{"formula": "AgIn₄Y₅", "sg": "P4/mmm, tetragonal", "xc": "PBEsol", "calculated band gap [eV]": 0.00}
{"formula": "silver indium selenide (AgInSe₂)", "sg": "R3m, rhombohedral", "case": "(11-20)-oriented surface, 6.5 Å film", "xc": "HSE06", "remark": "doubtful: this k-mesh is coarse for a metal", "ionisation energy [eV]": 5.98}
{"formula": "As₂CoO₆(11-20) surface", "sg": "P-31m, trigonal", "case": "7.2 Å film", "xc": "PBEsol+DMFT", "remark": "not the ground state", "maximum dynamically screened moment of a d shell in the paramagnetic state [μB]": 2.921, "largest instantaneous d-shell moment m_inst [μB]": 2.938}
{"formula": "CoGaMnNb", "sg": "F-43m, cubic", "xc": "r²SCAN", "calculated band gap [eV]": 0.18}
{"formula": "C₂Mo₅N₆Ta₆V", "sg": "Cm, monoclinic", "case": "close pair", "xc": "r²SCAN", "average DOS within approximately ±0.4 eV of the Fermi level [states/eV per atom]": 0.431}
{"formula": "HfSeH2", "sg": "R3m", "case": "neutral H vacancy (site 1 of 2), 32-atom cell", "xc": "r2SCAN+D3(BJ)", "remark": "doubtful: the moment doesn't fit the electron count, so bands are partly filled on this k-mesh", "net magnetic moment of the simulation cell (spin only) [μB]": 0.778, "max. atomic spin moment ms [μB]": 0.055}
{"formula": "zirconium monogermanide (ZrGe)", "sg": "Cmcm, orthorhombic", "case": "(010)-oriented surface, 15.1 Å film", "xc": "HSE06", "remark": "doubtful: it includes the strain energy of another functional's geometry", "surface energy σ [J m⁻²]": 1.56}
{"formula": "Ru4Zn2GaGe", "sg": "P4/mmm", "case": "neutral Ge vacancy, 32-atom cell", "xc": "r²SCAN", "average outward breathing displacement of the defect's nearest neighbours [angstrom]": -0.047, "maximum host-atom displacement [angstrom]": 0.048}
{"formula": "Cd₆S₄SeTe", "sg": "P1, triclinic", "xc": "PBEsol", "calculated largest gap near EF [eV]": 0.268, "calculated energy gap between occupied and unoccupied states [eV]": 0.268}
{"formula": "CaSe₂Y", "sg": "P4/mmm, tetragonal", "xc": "rev-vdW-DF2", "average DOS within approximately ±0.4 eV of the Fermi level [states/eV per atom]": 0.313}
{"formula": "HfLi₂O₆Te", "sg": "R3, rhombohedral", "experiment": "band gap = 3.98 eV (powder)", "xc": "r²SCAN", "calculated largest gap near EF [eV]": 3.964, "calculated energy gap between occupied and unoccupied states [eV]": 3.964}
{"formula": "TaCo2Ni", "sg": "I-4m2", "case": "(100) surface, 3.6 Å film", "xc": "PBEsol", "workfunction [eV]": 4.36}